Calculated properties

Formula; Space group; System; Method; Remark; Result; lab value
AlGaLa2O6; R-3; -; HSEsol; -; total magnetic moment per atom 0.00 μB/atom; -
Al2AsP; Pmc21; -; DFT (r2SCAN); -; total magnetic moment per atom 0.00 μB/atom; -
FeRbAs2O7; P21/c; element: O; r2SCAN+U; -; surface oxygen vacancy formation energy 1.34 eV; -
UVO3(AsO4)(SeO4); P-1; -; r2SCAN+D4; -; "G-modulus 13 GPa; Young's modulus 31 GPa"; -
WIn6O12; R-3; neutral O vacancy defect, oxygen chemical potential at its upper limit; DFT (r2SCAN); -; defect formation enthalpy ΔHf 3.95 eV; -
InLaAsN; P63mc; -; hybrid DFT (HSE06); -; average volume per atom 22.6 Å³ per atom; -
WHf11Sc12N24; P-6m2; -; DFT (r2SCAN); -; average volume per atom 11.3 Å³ per atom; -
MoTa8N15; C2/m; -; DFT (r2SCAN); -; "G-modulus 105 GPa; Young's modulus 276 GPa"; -
Cu2MgSi2; I4/mmm; (114) slab; DFT (PBEsol); -; surface energy σ 1.22 J/m²; -
LiC6; P6/mmm; -; DFT (r2SCAN); -; incompressibility 161 GPa; -
Co6Hf9Sb10; P-4; -; r2SCAN+rVV10; -; ΔHf -0.57 eV atom⁻¹; -
KGe3P3; Pbam; -; r2SCAN+rVV10; -; ΔHf -0.24 eV atom⁻¹; -
NbGaO4; C2/m; -; hybrid DFT (HSE06); -; average volume per atom 12.4 Å³ per atom; NbGaO4 (C2): volume 12.59 Å³/atom (diffraction)
Ce6SiO12; R-3; -; DFT (r2SCAN); -; incompressibility 159 GPa; -
Sr3Ge2Sb4; Pc; -; r2SCANh; -; "calculated minimum direct band gap 1.27 eV; ρ 4.97 g/cc; energy relative to competing phases 26 meV/atom"; -
Ta8InTe; P4/nmm; -; r2SCAN+rVV10; -; average volume per atom 20.2 Å³ per atom; -
NbMo2O8; P21/m; -; r2SCAN+rVV10; the magnetic order is undecided; total magnetic moment per atom 0.00 μB/atom; -
Ta4Si2Te5S3; P1; -; r2SCAN+rVV10; -; "G-modulus 29 GPa; Young's modulus 73 GPa"; -
Be3Pd2Rh2; I4mm; -; DFT (LDA); -; total magnetic moment per atom 0.00 μB/atom; -
Bi2Zr10CaSrN5; Imm2; -; DFT (r2SCAN); -; incompressibility 99 GPa; -
IrYSi; Pnma; -; DFT (r2SCAN); -; incompressibility 152 GPa; -
Cu3Au4Al7O14; R-3m; -; DFT (r2SCAN); -; "ρ 7.77 g/cc; energy relative to competing phases 72 meV/atom; cohesive energy 5.39 eV atom⁻¹"; -
Be4PoSe3; Pmm2; interstitial H; r2SCAN+rVV10, against HSE06's band edges; -; "distance of the deepest charge transition level from the closer band edge 0.37 eV; EC − ED 1.53 eV; EA − EV 0.37 eV; formation energy of H_i⁺ at the VBM 1.73 eV"; -
Dy2O3; P-3m1; -; DFT (r2SCAN); -; "ρ 9.21 g/cc; energy relative to competing phases 44 meV/atom"; Dy2O3 (bcc, Ia-3): density 8.15 g/cm³
LaGeSe3; P21/c; -; the study of doping limits (r2SCAN+rVV10, against HSE06's band edges); -; lowest Fermi level attainable by p-type doping, referenced to the VBM 0.15 eV; -
RbCu4P2; R-3m; -; DFT (r2SCAN); -; incompressibility 70 GPa; -
chalcopyrite BeSiAs2; -; -; hybrid DFT (HSE06); -; ΔHf -0.29 eV atom⁻¹; -
ULa2BaO7; Cmcm; -; PBE0; -; average volume per atom 16.9 Å³ per atom; -
NaScTe2; R-3m; -; r2SCAN+rVV10; -; calculated band gap 0.95 eV; band gap 1.2 eV (powder, optical absorption)
corundum-type Rh2O3; -; ion: Cu, by: interstitial, directions: 1; a learned potential (on structures that it relaxed and DFT didn't); -; lowest barrier to long-range interstitial Cu migration from a machine-learned interatomic potential 1.98 eV; -
La3S2F2; R-3m; -; DFT (r2SCAN); -; ΔHf -3.03 eV atom⁻¹; -
CaCs2SiO4; I-4; (100) slab; DFT (r2SCAN); -; surface energy σ 0.67 J/m²; -